In3AlP4 [I-42m], -0.8% biaxial strain in the (100) plane
functional: HSE06 hybrid DFT
calculated band-gap energy: 2.0 eV
lab value: In3AlP4 (alloy, P63mc): band gap = 2.05 eV (nanostructure, 300 K, cathodoluminescence)

orthorhombic Al2BGaP4 [Pmm2, no. 25], external pressure of 3 GPa
functional: GGA-PBEsol
calculated band-gap energy: 0.7 eV

monoclinic MgBi2O4 (magnesium bismuth oxide) [C2/m, no. 12]
functional: GLLB-SC
calculated band-gap energy: 4.1 eV

trigonal RbCdBiI6 (rubidium cadmium bismuth iodide) [P312, no. 149], external pressure of 3 GPa
functional: HSE06 hybrid DFT
calculated band-gap energy: 3.3 eV